When Tl$_6$TaVS$_8$ (P$\bar{4}$3m) is calculated with r2SCAN+rVV10, the minimum vanadium–sulfur bond distance d$_{min}$ is 2.16 Å, the minimum tantalum–sulfur bond distance d$_{min}$ is 2.28 Å and the minimum thallium–sulfur bond distance d$_{min}$ is 3.09 Å.
When LaInTe$_2$ (R3m) is calculated with r2SCAN+rVV10, the minimum lanthanum–tellurium bond distance d$_{min}$ is 3.21 Å and the minimum indium–tellurium bond distance d$_{min}$ is 3.40 Å.
When HgSb$_2$ (Cmcm) is calculated with r2SCAN+rVV10, the optical reflectivity R at 450 nm is 75 %, the optical reflectivity R at 550 nm is 75 %, the optical reflectivity R at 633 nm is 72 % and the optical reflectivity R at 650 nm is 71 %.
When RbK2SeF (P4/mmm) is calculated with r2SCAN+rVV10, the effective hole mass parallel to the ab plane is 1.1 m_e and the m*$_h$,∥c is 6.4 m_e.
When AuTl$_2$ (I4/mcm) is calculated with DFT-r2SCAN, the mean atomic volume is 25.6 Å³ per atom. Measurements on AuTl2 (I4/mcm) find a volume of 24.60 Å³/atom (diffraction).
When Sc$_6$CO$_2$N$_3$ (C2/m) is calculated with DFT-r2SCAN, the mean atomic volume is 11.4 Å³ per atom.
We ran DFT-r2SCAN on La$_2$Ga$_5$Al$_3$ (Ibam) and found that its n(Ga 4p) per atom summed over filled states is 2.1, its band center ε_4p − E$_F$ of occupied Ga states is -3.60 eV, its n(Al 3p) per atom summed over filled states is 2.0 and its band center ε_3p − E$_F$ of occupied Al states is -3.93 eV.
We ran DFT-r2SCAN on Y$_4$GaS$_2$ (Cmcm) and found that its μ_0M_s is 0.015 T and its spin polarization at the Fermi level is 3 %.
We ran DFT-r2SCAN on SrAlSi (P$\bar{6}$m2) and found that its lightness (L*) is 67, its a* value is -7, its CIE b* is -3 and its metric chroma C*$_{ab}$ is 7.
We ran DFT-r2SCAN on WMnRh6 (P4/mmm) and found that its optical reflectivity R at 450 nm is 68 %, its optical reflectivity R at 550 nm is 70 %, its optical reflectivity R at 633 nm is 68 % and its optical reflectivity R at 650 nm is 67 %.
When RbFe$_2$AuCl$_8$ (P$\bar{1}$) is calculated with r2SCAN+U+rVV10, the minimum iron–chlorine bond distance d$_{min}$ is 2.18 Å, the minimum gold–chlorine bond distance d$_{min}$ is 2.31 Å and the minimum rubidium–chlorine bond distance d$_{min}$ is 3.30 Å.
We ran DFT-r2SCAN on Cs2AgCuF6 (I4/mmm) and found that its electron effective mass is 1.50 m_e.
We ran DFT-r2SCAN on Ge(TeO$_3$)$_2$ (P2$_1$/c) and found that its n(Ge 4s) per atom summed over filled states is 0.6, its VBM-referenced center of mass of the occupied Ge 4s partial DOS is -7.74 eV, its n(Ge 4p) per atom summed over filled states is 0.9, its VBM-referenced center of mass of the occupied Ge 4p partial DOS is -4.72 eV, its n(Te 5s) per atom summed over filled states is 1.4 and its VBM-referenced center of mass of the occupied Te 5s partial DOS is -7.70 eV.
When Ca$_3$Cr$_2$Si$_3$O$_{12}$ (Ia$\bar{3}$d) is calculated with r2SCAN+U, the average spin moment per Cr atom including induced moments is 3 μ_B.
When Yb$_3$Co$_2$H$_{12}$ (P$\bar{3}$m1) is calculated with DFT-r2SCAN, the magnetization M is 0.00 Bohr magnetons per atom.
When ScMo$_2$O$_6$ (P2$_1$) is calculated with r2SCAN+U shifted to the HSE06 gap, the calculated optical absorption onset relative to E$_g$ is 0.31 eV, the direct optical absorption onset E$_{onset}$ at 10 μm⁻¹ is 1.74 eV, the α$_{dir}$(589 nm) is 17 per μm and the ideal solar cell efficiency for a 0.5 μm thick absorber with direct absorption only is 22.3 %.
When LiPbCrCl$_6$ (P$\bar{3}$1c) is calculated with r2SCAN+U, the effective hole mass parallel to the ab plane is 1.0 m_e and the m*$_h$,∥c is 0.78 m_e.
When Li$_2$FeV(PO$_4$)$_2$(OH)$_2$ (P$\bar{1}$) is calculated with r2SCAN+U, the energy separation to the next valence band of the same spin is 0.01 eV.
We ran DFT-r2SCAN on Sc$_6$CO$_5$ (C2/m) and found that its elastic tensor component C$_{46}$ is 16.4 GPa.
When C$_3$H$_3$IO$_2$ (Cmce) is calculated with r2SCAN+rVV10, the electron effective mass m$_n$* (density of states) is 2.0 m_e, the effective density of states for electrons at T = 300 K is 7.2e+19 cm^-3, the spacing of the two lowest CBs is 0.00 eV, the m$_h$* is 4.2 m_e, the hole DOS effective mass is 11 m_e and the valence-band effective DOS at 300 K is 8.8e+20 cm^-3.
We ran DFT-r2SCAN on Co$_7$Ir (Fm$\bar{3}$m) and found that its magnetization M is 1.78 Bohr magnetons per atom.
We ran DFT-r2SCAN on Pd$_2$Pt$_3$Al$_2$ (C2/m) and found that its elastic tensor component C$_{44}$ is 60.3 GPa, its elastic tensor component C$_{55}$ is 14.7 GPa, its elastic tensor component C$_{66}$ is 83.4 GPa, its elastic tensor component C$_{15}$ is 6.2 GPa, its elastic tensor component C$_{25}$ is 21.0 GPa and its elastic tensor component C$_{35}$ is 45.1 GPa.
When Sr$_2$CuO$_2$I (R$\bar{3}$m) is calculated with r2SCAN shifted to the HSE06 gap, the direct optical absorption onset E$_{onset}$ at 1 μm⁻¹ is 4.22 eV, the calculated optical absorption onset relative to E$_g$ is 0.15 eV, the direct optical absorption onset E$_{onset}$ at 10 μm⁻¹ is 4.67 eV, the α$_{dir}$(589 nm) is 0.00 per μm and the ideal solar cell efficiency for a 0.5 μm thick absorber with direct absorption only is 0.0 %.
When K$_3$PdSc$_2$O$_6$ (C2/m) is calculated with r2SCAN shifted to the HSE06 gap, the 589 nm index of refraction with vibration direction nearly normal to (001) is 2.00, the refractive index along the b axis at 589 nm is 2.19 and the RI at 589 nm (vibration direction 7° from a) is 2.23.
When Cs$_2$K$_3$NpO$_6$ (C2/m) is calculated with DFT-r2SCAN, the electron effective mass m$_n$* (density of states) is 39 m_e, the effective density of states for electrons at T = 300 K is 6.1e+21 cm^-3, the spacing of the two lowest CBs is 0.90 eV, the m$_h$* is 6.3 m_e, the hole DOS effective mass is 11 m_e and the valence-band effective DOS at 300 K is 9.4e+20 cm^-3.
We ran DFT-r2SCAN on Sr$_8$PtIn$_2$ (C2/m) and found that its electronic DOS at the Fermi energy is 0.71 per eV per atom.
When K$_3$NaFeCl$_6$ (C2/c) is calculated with r2SCAN+U+rVV10, the dE_g/dP is -18.3 meV/GPa, the calculated ∂E$_g$/∂(ln V) is 0.44 eV, the calculated direct-gap volume deformation potential a$_V$ is 0.38 eV, the logarithmic volume derivative of the magnetic moment is 0.00 and the bulk modulus (K) is 24.0 GPa.
We ran DFT-HSE06 on K$_2$TlCd$_2$F$_7$ (I4/mmm) and found that its calculated band-gap energy is 5.77 eV.
When Tl$_3$CmS$_3$ (P2$_1$/m) is calculated with r2SCAN+rVV10, the Cm spin moment magnitude (with SOC) is 6.48 μ_B.
We ran DFT-r2SCAN on Ti$_2$CoIn (P4/mmm) and found that its magnetization M is 0.00 Bohr magnetons per atom.
When Au2InGa2 (P63/mmc) is calculated with DFT-r2SCAN, the mean Bader atomic volume of gold is 24.6 Å3, the mean Bader atomic volume of indium is 18.9 Å3 and the mean Bader atomic volume of gallium is 16.3 Å3.
When TaNiRu (Cm) is calculated with DFT-r2SCAN, the rigidity modulus is 81.6 GPa, the modulus of elasticity in tension is 221 GPa, the Poisson ratio is 0.36, the calculated density is 13.5 g/cm3, the bulk modulus (K) is 256 GPa and the universal elastic anisotropy index is 1.9.